Calculated properties

1. HfSnS2Se2, two-dimensional structure, uniaxially strained by +1% along a shortest lattice vector: HSEsol calculated lowest direct bandgap 1.014 eV
2. ordered Sc0.6Al0.4N (R-3m, #166), -1.2% equibiaxial strain in (0001): DFT-PBEsol volume per atom 10 A^3/atom
3. AlSb (aluminium antimonide): DFT (r2SCAN) isotropic shear modulus μ (Hill approximation) 32.65 GPa, Hill Young's modulus EH 82.06 GPa, C11 86.64 GPa, C12 40.99 GPa, C44 41.50 GPa; vs experiment: shear modulus = 31.1 GPa (zincblende, isotropic polycrystal average), Young's modulus = 83 GPa (polycrystal, 298 K), C11 = 88.34 GPa (zinc blende, 296 K, ultrasound), C12 = 43.4 GPa (cubic), C44 = 41.55 GPa (sphalerite, 300 K, ultrasonic wave propagation)
4. ZrS2 (zirconium disulphide) (Pca21, #29), uniaxial [100] strain of +0.75%: PET-OMAD-S (machine-learned potential) strain energy 0.441 meV/atom, uniaxial stress (+ tensile, − compressive) 0.983 GPa
5. Ag2Se (disilver selenide) (Cmcm, #63), unrelaxed symmetry: Cmcm: DFT-PBE (remark: doubtful: it relaxed to a cell whose proportions differ from the given one's by over 8%) volume per atom 25 A^3/atom; vs experiment: Ag2Se (P212121): volume = 19.86 Å³/atom (290 K, diffraction)
6. Sc6NiTe2 (P-62m), -0.8% uniaxial strain along [11-20]: PET-OMat-S (machine-learned potential) volume per atom 22 A^3/atom
7. ordered In0.5Ga0.375Al0.125N (Pm, #6): MACE-MPA-0 (machine-learned potential) compression modulus 123 GPa
8. In2Ga2AlN5 (R3m): PET-OMat-S (machine-learned potential) compression modulus 145 GPa
9. ordered Sc0.5Al0.5N (Cm, #8): DFT (LDA) volume per atom 11 A^3/atom
10. C14 Laves phase TiFe2 (P63/mmc), +2% biaxial strain in the (11-20) plane: EAM (force field) volume per atom 14 A^3/atom; vs experiment: unstrained TiFe2 (P63/mmc): volume = 12.89 Å³/atom (diffraction)
11. γ-trisilicon tetranitride (Fd-3m, #227), +0.8% equibiaxial strain in (110): HSE06@PBE calculated lowest direct bandgap 4.603 eV; vs experiment: unstrained Si3N4 (cubic spinel, Fd-3m): band gap = 4.8 eV (powder, soft X-ray absorption and emission spectroscopy)
12. Sn3C2Ge (P3m1): PET-OMAD-S (machine-learned potential) C11 121.6 GPa, C12 52.81 GPa, C13 31.99 GPa, C33 109.8 GPa, C44 -16.05 GPa
13. Cu2ZnSnS4 (copper zinc tin sulphide) (I-4, #82), +0.8% equibiaxial strain in (001): PET-OMat-S (machine-learned potential) volume per atom 20 A^3/atom; vs experiment: unstrained Cu2ZnSnS4 (I-4): volume = 20.02 Å³/atom (293 K, diffraction)
14. cobalt nickel boride (CoNiB) (Ima2, #46): DFT-PBE unit-cell edge length a 4.209 Å, lattice parameter b 4.974 Å, lattice parameter c 4.978 Å, crystallographic density Dx 8.187 g cm⁻³, ⟨dNN⟩ 2.116 Å, distance from nickel to the closest atom in its first coordination shell 2.126 Å
15. rock-salt TlBr (Fm-3m): DFT (r2SCAN) volume per atom 37 A^3/atom; vs experiment: TlBr (Pm-3m): volume = 31.52 Å³/atom (diffraction)
16. FeTe2 (P-3m1): rev-vdW-DF2 (remark: not the ground state) magnetization M 0.3 μB/atom
17. Mn-Fe-Ni compound MnFe2Ni9 (P4/mmm, #123), +1.5% equibiaxial strain in (110): DFT-PBEsol unit-cell edge length a 3.507 Å, lattice parameter c 10.64 Å, crystallographic density Dx 8.825 g cm⁻³, ⟨dNN⟩ 2.450 Å, distance from iron to the closest atom in its first coordination shell 2.450 Å, longest Fe bond length in the first coordination shell 2.509 Å
18. ordered Ga0.25Sc0.75N (P-43m, #215): revTPSS average electron effective mass 0.34 m₀
19. GeBi2Te4, two-dimensional structure: DFT-PBEsol electron affinity (EA) 4.4 eV
20. zinc-blende ZnS: GW (G₀W₀@PBE) calculated band gap 3.3 eV; vs experiment: band gap = 3.84 eV (β, zincblende)
21. GeSb2Te4 (GST-124), two-dimensional structure: DFT-PBE electron affinity (EA) 4.1 eV
22. BaCa2Ti3O9 (Cmmm): DFT (r2SCAN) longest O bond length in the first coordination shell 1.972 Å
23. AgSbO3 (silver metaantimonate) (C2/c, #15): DFT-PBE average of the 4 shortest interatomic distances from the Sb site 1.928 Å
24. ZrBr4 (P2/c), +1.5% biaxial strain in the (001) plane: PET-OMat-S+D3(BJ) (machine-learned potential) volume per atom 33 A^3/atom